compound; system; experimental value; theory; remark; highest zone-center phonon [cm-1]
hexagonal diamond elemental silicon; uniaxial strain ε = +2.4% along [11-20]; unstrained Si (4-layer polytype, P63/mmc): highest zone-centre phonon 516 cm⁻¹ (powder, Raman at room temperature); DFT-PBEsol; without LO-TO splitting; 498